Simulation summary

Q: What does PBE give for rhombohedral Pb2HfZrO6 in R3m (6 GPa)?
A: The volume is 14 Å³ per atom.

Task: estimate the PBE+D4 result for orthorhombic CaAgO2 in Cmme.
Answer: volume 13 Å³ per atom

Q: What does MACE-MPA-0 (machine-learned potential) give for monoclinic Mg2CdZnSe4 in Cm?
A: The volume is 27 Å³ per atom.

Q: What does MACE-MPA-0 (machine-learned potential) give for Au3Br2I in I4/mmm (remark: doubtful: it relaxed to a cell whose proportions differ from the given one's by over 8%)?
A: The volume is 27 Å³ per atom.

Task: estimate the PBE result for monoclinic Si2CGe in Cm (+3% [100] uniaxial strain).
Answer: volume 15 Å³ per atom

Q: What does PBEsol+U give for monoclinic SrBaMg4Sb4 in P2/m?
A: The volume is 31 Å³ per atom.

Task: estimate the PET-OMAD-S (machine-learned potential) result for monoclinic TiMoN in C2/c.
Answer: volume 12 Å³ per atom

Q: What does PET-OMat-S (machine-learned potential) give for orthorhombic ordered HgS0.5Se0.5 in Pmn2_1?
A: The volume is 29 Å³ per atom.

Q: What does SevenNet-l3i5 (machine-learned potential) give for Cu3S2Se in P-6m2?
A: The volume is 18 Å³ per atom.

Task: estimate the PET-OMat-S (machine-learned potential) result for tetragonal Na2PbNP in P4/mmm.
Answer: volume 20 Å³ per atom

Q: What does PBEsol give for rhombohedral ScIn2AlO6 in R3 (ordered, space group R3, 100% unlike pairs)?
A: The volume is 11 Å³ per atom.

Task: estimate the PET-OMat-S (machine-learned potential) result for monoclinic W2MoSi6 in C2/m.
Answer: volume 14 Å³ per atom

Q: What does PBE+U give for LiPd2CrO4 in Pmmn?
A: The volume is 13 Å³ per atom.

Task: estimate the PBEsol result for monoclinic Fe2Co2BC in Pm (+3% [100] uniaxial strain).
Answer: volume 9 Å³ per atom

Task: estimate the PET-MAD-S 1.6+D3(BJ) (machine-learned potential) result for orthorhombic W3MoS6Se2 in Imm2 ((010) in-plane biaxial strain of -1%).
Answer: volume 18 Å³ per atom

Task: estimate the PBE+U result for hexagonal Gd2Zn6Ge3 in P-62m.
Answer: volume 19 Å³ per atom
Experimentally, it has a volume of 18.29 Å³/atom (diffraction).

Q: What does PBEsol give for rhombohedral Li7NbO6 in R3?
A: The volume is 9 Å³ per atom.

Q: What does AM05 give for B2 NiAl?
A: The volume is 12 Å³ per atom.
When it is measured, the volume is 11.96 Å³/atom (diffraction).

Task: estimate the PET-OMat-S (machine-learned potential) result for trigonal Y3Sc2AlN6 in P3m1.
Answer: volume 13 Å³ per atom

Q: What does LDA give for rhombohedral GeGa2Te4 in R-3m?
A: The volume is 26 Å³ per atom.

Q: What does MACE-MPA-0 (machine-learned potential) give for tetragonal ordered InAs0.5Sb0.5 in P-4m2?
A: The volume is 33 Å³ per atom.

Q: What does PBE give for L12 PtNi3?
A: The volume is 12 Å³ per atom.

Task: estimate the PBEsol result for tetragonal RhNiAl2 in P4/mmm (+1.2% [001] uniaxial strain).
Answer: volume 13 Å³ per atom

Q: What does PET-OMAD-S (machine-learned potential) give for Ag3Al4 in I4/mmm?
A: The volume is 16 Å³ per atom.

Q: What does PBE give for monoclinic ordered GaP0.5As0.5 in Pm (ordered, space group Pm, 56% unlike pairs)?
A: The volume is 23 Å³ per atom.

Task: estimate the PBE result for monoclinic GaAl2N3 in Cm (ordered, space group Cm, 39% unlike pairs).
Answer: volume 11 Å³ per atom

Task: estimate the EAM (force field) result for Fe3Ni2 in P4/mmm (+1.5% biaxial strain in the (100) plane).
Answer: volume 12 Å³ per atom

Task: estimate the PBE+D3(BJ) result for hexagonal ZnGeN2 in P-6m2 (3 GPa).
Answer: volume 12 Å³ per atom
Experimentally, ZnGeN2 (Pna21) at ambient pressure has a volume of 11.40 Å³/atom (diffraction).

Q: What does PBE give for NaCl-type InTe?
A: The volume is 31 Å³ per atom.
Experiment gives it a volume of 29.22 Å³/atom (diffraction).

Q: What does PBE+D3(BJ) give for rhombohedral Sb2Se3?
A: The volume is 26 Å³ per atom.
In experiments on Sb2Se3 (Pnma), the volume is 26.92 Å³/atom (diffraction).

Q: What does PBEsol give for tetragonal LuVS4 in I4_1/amd?
A: The volume is 22 Å³ per atom.

Q: What does PBE give for chalcopyrite CuInSe2 (+3% [110] uniaxial strain)?
A: The volume is 26 Å³ per atom.
In the lab, unstrained CuInSe2 (I-42d) shows a volume of 24.24 Å³/atom (diffraction).